formula  space group  case  theory  remark  result  measured
zinc-blende AlAs  F-43m  -3% biaxial strain in the (001) plane, other dimensions held  HSE06@PBE  -  calculated band gap 1.89 eV  unstrained AlAs (F-43m): band gap 2.16 eV (approximate)
CrPt6Ga  P4/mmm  -  MACE-MPA-0 (machine-learned potential)  -  lowest optical phonon at the zone centre (negative if imaginary) 71.54 cm⁻¹  -
Ag10Au2In3Bi  Pmmm  -  DFT-PBEsol  -  volume 18.2 Å³ per atom  -
1T-SnSe2  P-3m1  -  HSE06+D3(BJ)  -  elastic Debye temperature 225.3 K  Debye temperature 180 K (1T, CdI2-type, powder, calorimetric, low-temperature heat capacity)
Fe3CoPd2Ni6  P4mm, tetragonal  biaxial ε∥ = +1.5%, (110) plane  DFT-PBEsol  -  net magnetic moment 1.24 μB per atom  -
V2MoC2  Cmc21, orthorhombic  at the lattice parameters of V2CrC2  DFT-r2SCAN  -  reflectance at 589 nm 58.05 %; refractive index at 589 nm 3.285; extinction coefficient at 589 nm 3.600; refractive index at 193 nm 2.340; extinction coefficient at 193 nm 2.316  -
Sc3Cu2Li  P4/mmm, tetragonal  at the lattice parameters of Sc3Cu2Zn  PET-OMAD-S (machine-learned potential)  -  shear modulus (Hill average) 32.46 GPa; Young's modulus (Hill average) 84.06 GPa; elastic constant C11 105.5 GPa; elastic constant C12 63.06 GPa; elastic constant C13 52.89 GPa; elastic constant C33 77.95 GPa  -
C4H6O2  Fdd2, orthorhombic  external pressure of 2 GPa  HSEsol  -  calculated smallest direct gap 6.271 eV  -
LaPdSi2  Cmcm  +2.25% biaxial strain in the (001) plane, other dimensions held  CHGNet 0.3.0 (machine-learned potential)  -  energy relative to the unstrained cell 13.74 meV/atom; mean in-plane stress, positive in tension 4.653 GPa  -
ordered Hf1.5Ti0.5Au3  Amm2, orthorhombic  -  DFT-PBEsol  -  volume 17.9 Å³ per atom  -
UFe6Ge6  P6/mmm, hexagonal  -  SevenNet-l3i5 (machine-learned potential)  -  formation energy -0.26 eV per atom  -
SnSTe  P21/m  -  PET-OMAD-S (machine-learned potential)  doubtful: it includes the strain energy of another functional's geometry  formation energy -0.25 eV per atom  -
BeZnSn2As4  I-42m  -  DFT-r2SCAN  -  lattice constant a 5.782 Å; lattice constant c 11.37 Å; density 5.344 g/cm³; mean distance to the nearest neighbour 2.390 Å  -
InSbSe2  P4/mmm, tetragonal  -  MACE-MPA-0 (machine-learned potential)  -  lowest optical phonon at the zone centre (negative if imaginary) -80.62 cm⁻¹  -
SrAuAs  P-6m2  -2.4% biaxial strain in the (0001) plane  DFT (LDA)  -  density of states within about 0.2 eV of the Fermi level 0.301 states/eV per atom; mean Fermi velocity 4.266 10⁵ m/s; energy relative to the unstrained cell 19.90 meV/atom; mean in-plane stress, positive in tension -5.771 GPa  -
Rb5CuBiP  R3m, rhombohedral  -  DFT-r2SCAN  -  mean electron effective mass 0.20 electron masses  -
ordered Sc2.5Al0.5BN4  P3m1, trigonal  external pressure of 3 GPa  DFT (LDA)  -  calculated band gap 1.92 eV  -
Zr2NbFe2  Immm  -  BEEF-vdW  -  volume 17.1 Å³ per atom  -
ZnMn2GeO6  R3  -  PET-OMat-S (machine-learned potential)  -  shear modulus (Hill average) 62.01 GPa; Young's modulus (Hill average) 162.1 GPa; elastic constant C11 280.6 GPa; elastic constant C12 116.5 GPa; elastic constant C13 74.18 GPa; elastic constant C33 199.5 GPa  -
Ga6N3PAs2  P3m1, trigonal  -  DFT-PBEsol  -  formation energy -0.17 eV per atom  -
Nb5WCo4  P4/mmm, tetragonal  at the lattice parameters of Nb5WMo4  DFT-r2SCAN  -  density of states within about 0.2 eV of the Fermi level 0.510 states/eV per atom; spin polarisation near the Fermi level 34.07 %; largest spin moment on one atom 1.813 μB  -
KAcCl4  Imma, orthorhombic  -  DFT-HSE06  -  volume 31.5 Å³ per atom  -
NiCo2Pd  P3m1  -  PET-OMat-S (machine-learned potential)  -  volume 12.1 Å³ per atom  -
Ti6C5S  C2/m, monoclinic  external pressure of 9 GPa  DFT-r2SCAN  -  calculated band gap 0.00 eV  -